DFT results

formula	space group	system	measured	method	volume [Å3/atom]
Sr3Ir2O8	P21/m, no. 11	-	-	r²SCAN	14.8
HgTiO3	R-3, no. 148	-	-	r2SCAN+rVV10	12.2
Cu13Al3	Amm2, no. 38	-	-	r²SCAN	12.0
MgCd	Pm-3m	-	MgCd (Pmma): volume = 21.31 Å³/atom (diffraction)	r²SCAN	20.8
RbBiSb	C2/m	-	-	r²SCAN	43.4
Be2Si9S20	I-42m, no. 121	-	-	HSE	24.0
Ga3B19N16	P-3m1, no. 164	-	-	r²SCAN	10.2
BaSe3	P-421m, no. 113	-	volume = 28.15 Å³/atom (diffraction)	r2SCAN+rVV10	28.2
WTe2	R3m, no. 160	-	-	HSE06+D3	23.2
In2BiTe	R-3m, no. 166	-	-	r²SCAN	30.4
TiMnB4	P6/mmm, no. 191	-	-	r²SCAN	8.2
La3CoO	Pnma, no. 62	-	-	r²SCAN	23.0
Nb2B	I4/m, no. 87	-	-	r²SCAN	13.7
KBaCu2Sb2	Pnnm, no. 58	-	-	r2SCAN+rVV10	28.6
Pb2Se5	P21212, no. 18	-	-	r2SCAN+rVV10	28.6
MgTaN2	P63/mmc, no. 194	spin polarization neglected	-	r²SCAN	10.3
DyHf4Hg5	Cmmm, no. 65	-	-	r²SCAN	22.0
GaAlP2	P-4m2, no. 115	-	-	r²SCAN	20.4
Ti9Ge7	P312, no. 149	-	-	GGA-PBEsol	15.7
Zn2SiO4	Pnma, no. 62	-	Zn2SiO4 (R-3): volume = 12.46 Å³/atom (diffraction)	r²SCAN	10.5
YW2Si2C	P4/mmm	-	-	r²SCAN	15.6
Rb3Au2Br	I4/mmm, no. 139	-	-	r²SCAN	42.3
La4Ag3AuTe8	P1, no. 1	-	-	r²SCAN	30.3
ZnIrSbSeS	Pca21, no. 29	-	-	r2SCAN+rVV10	19.6
Ti4O5F	C2, no. 5	-	-	r²SCAN	10.6
Na4Pd2O	I4/mmm, no. 139	-	-	r²SCAN	16.2
Pb4Sn2TaSbO13	C2, no. 5	-	-	r2SCANh	14.1
RbCuAl2Te4	Ama2, no. 40	-	-	r2SCAN+rVV10	32.0
ZnGa2SnAs4	I-4, no. 82	-	-	HSE	24.1
Zn2Sc3SbS8	R-3m, no. 166	-	-	HSE	21.4
MgHf2ZrN4	P4/mmm, no. 123	-	-	r²SCAN	11.4
GeTe2	P-3m1, no. 164	-	-	r2SCAN+D4	27.2